Crystal & Symmetry & System & Method & Remark & Result & observed \\
\hline
ScSiGeNbO$_{8}$ & I-4m2, #119 & - & revTPSS & - & calculated smallest direct gap 3.415 eV & - \\
Cs$_{2}$CdPbF$_{6}$ & Fm-3m, #225 & - & DFT (PBEsol) & - & bulk modulus 54 GPa & - \\
Pt$_{3}$TeSe$_{5}$ & P31m, #157 & uniaxial strain ∥ [11-20]: +3%, transverse dimensions constant & rev-vdW-DF2 & - & mean distance to the nearest neighbour 2.570 Å; shortest distance from Se to its first shell of neighbours 2.552 Å; longest distance from Se to its first shell of neighbours 2.608 Å & - \\
Al$_{2}$TeSe & R3m, #160 & lattice fixed to that of Ga$_{2}$TeSe & PBE+D3(BJ) & without LO-TO splitting & highest zone-center phonon frequency 447 cm-1 & - \\
Sb2S3 & - & sheet, +0.5% biaxial strain in its plane & DFT (PBEsol) & - & ionization energy 5.83 eV & - \\
SnSiGe$_{2}$O$_{8}$ & P-1, #2 & +1% (001) biaxial strain & r2SCAN meta-GGA & - & lattice constant a 4.506 Å; lattice constant b 5.346 Å; lattice constant c 5.276 Å; density 5.982 g/cm³; mean distance to the nearest neighbour 1.848 Å; shortest distance from Si to its first shell of neighbours 1.792 Å & - \\
VNbSe4 & P-6m2 & +1.6% biaxial strain in the (0001) plane & PBE+D3(BJ) & - & lattice constant a 3.417 Å; lattice constant c 12.30 Å; density 6.137 g/cm³; mean distance to the nearest neighbour 2.553 Å; shortest distance from Nb to its first shell of neighbours 2.591 Å; longest distance from Nb to its first shell of neighbours 2.591 Å & - \\
inverse perovskite Sc$_{3}$AlN & - & - & MACE-MPA-0 (machine-learned potential) & - & longitudinal speed of sound in a polycrystal 7.872 km/s; transverse speed of sound in a polycrystal 4.838 km/s; elastic Debye temperature 616.6 K & - \\
Fe$_{2}$TlP & Pnma, #62 & - & DFT (PBE) & - & largest spin moment on one atom 2.110 μB & - \\
MgAg & Cmcm, #63 & - & PET-MAD-S 1.6 (machine-learned potential) & - & volume 18.8 Å³/atom & MgAg (Pm-3m): volume = 16.85 Å³/atom (diffraction) \\
CdHgSeTe & R3m, #160 & - & DFT-LDA & - & volume 30.7 Å³/atom & - \\
SiO2 & Imma & -0.8% biaxial strain in the (100) plane & non-SCC DFTB (tight binding) & - & volume 17.7 Å³/atom & unstrained SiO2 (P3221): volume = 12.56 Å³/atom (diffraction) \\